Task: estimate the r²SCAN result for AlGaS2Se (#36).
Answer: calculated minimum direct band gap 2.799 eV

Q: What does OFR2 give for KRuO3 (potassium ruthenium oxide) (#148) (biaxially strained by +1.5% in the (0001) plane) (remark: doubtful: the average over energy may be far from the value at the Fermi level itself, and can even change the other way)?
A: The DOS near E_F (about ±0.2 eV) is 0.492 states/eV per atom.

Q: What does MACE-MPA-0 (machine-learned potential) give for intermetallic PuGa2 (#191)?
A: The frequency of the lowest Γ-point optical mode (negative values denote imaginary frequencies) is 69.34 1/cm.

Q: What does r²SCAN give for MgZn3S2Se2 (Pmm2)?
A: The θ_D from elastic constants is 307.5 K.

Task: estimate the MACE-MPA-0 (machine-learned potential) result for intermetallic Ti2NbSn (#63).
Answer: K_0 132 GPa

Task: estimate the r²SCAN result for TaMo2Si3C6 (#156).
Answer: E_form 0.10 eV per atom

Task: estimate the GGA-PBEsol result for TiMnO4 (titanium manganese oxide) (#14).
Answer: highest spin magnetic moment among all atomic sites 2.263 Bohr magnetons

Q: What does MACE-MPA-0 (machine-learned potential) give for Sc3Ni4Zn2 (C2/m)?
A: The E_form is -0.43 eV per atom.

Task: estimate the mBEEF result for V6CO2 (#162).
Answer: DOS near E_F (about ±0.2 eV) 0.778 states/eV per atom

Q: What does GGA-PBEsol give for HfZr3Sb2P2 (P3m1)?
A: The K_0 is 126 GPa.

Task: estimate the GGA-PBEsol result for luzonite Cu3AsS4 (P = 4.5 GPa).
Answer: V/N 17.0 Å³ per atom
Experimentally, Cu3AsS4 (Pmn21) at ambient pressure has a volume of 18.37 Å³/atom (diffraction).

Task: estimate the MS2 result for Zr4FeNiSb2 (Pm).
Answer: DOS near E_F (about ±0.2 eV) 0.765 states/eV per atom